formula	symmetry	system	theory	remark	result
Ti-Nb-Al compound Ti3NbAl2	P-3m1, #164	-	r²SCAN	-	ΔHf -0.36 eV per atom
Mg-Pd-Ga compound MgPd14Ga	P4/mmm, #123	-	r²SCAN	-	ΔHf -0.25 eV per atom
yttrium iron germanide (Y3FeGe3)	C2/m, #12	(20-1) slab	r²SCAN	on (20−1), N next to Y, H to Fe and Y	NH3 dissociation barrier relative to the adsorbed molecule at the r2SCAN level 0.79 eV; r2SCAN dissociative adsorption energy of NH3 (adjacent fragments) -1.35 eV; transition-state (TS) energy for NH3 splitting at the r2SCAN level -0.197 eV
titanium niobium nitride (Ti7NbN8)	Fm-3m, #225	-	r²SCAN	-	cell volume per atom 9.7 A^3/atom
Ba-Cu-In compound BaCu2In5	Immm, #71	(103) slab	RPBE	relaxed again to a volume 8% larger than its try's	RPBE-calculated oxygen adsorption energy ΔE_O* 0.02 eV; RPBE-calculated adsorption energy E_ads for CO -0.71 eV; RPBE adsorption energy difference ΔE_O − ΔE_CO 0.73 eV
ordered Sr0.5Ca0.5Sn	Pmma, #51	(100) slab, sites: 1	RPA, on RPBE's structures	-	hydrogen adsorption energy in the random phase approximation -0.22 eV
hafnium zirconium carbide (Hf2ZrC2)	C2/m, #12	(10-1) slab	the study of adsorption in HSE06 (starting from r²SCAN's structures)	-	hydrogen adsorption energy calculated with the HSE06 hybrid functional -0.919 eV
Ba2N8Si5	Pmn21, #31	interstitial Be	the study of a defect (r²SCAN, against HSE06's band edges)	-	defect formation energy at mid-gap under the most favorable growth conditions 1.84 eV; interstitial formation energy at mid-gap (elemental reference) 0.91 eV
Co-Ir compound CoIr8	I4/mmm, #139	Pt in dilute solid solution	r²SCAN	-	Pt solution enthalpy 0.03 eV; solution energy of Pt at the solubility limit 0.50 eV; Pt-induced volume change per dopant atom 4.1 Å^3
Pd-Au-Ga compound Pd3AuGa4	R3, #146	(11-20) slab	r²SCAN	-	surface energy γ 1.14 J m⁻²
scandium zirconium silicide (ScZr2Si2)	P4/mbm, #127	(110) slab	r²SCAN	-	surface energy γ 1.97 J m⁻²
S4SiSr2	P21/m, #11	site: Sr1	a calculation of Ce³⁺'s light (r²SCAN+U ΔSCF and a learned potential's force constants)	-	Ce³⁺ emission bandwidth at room temperature (each of the two bands) 230 meV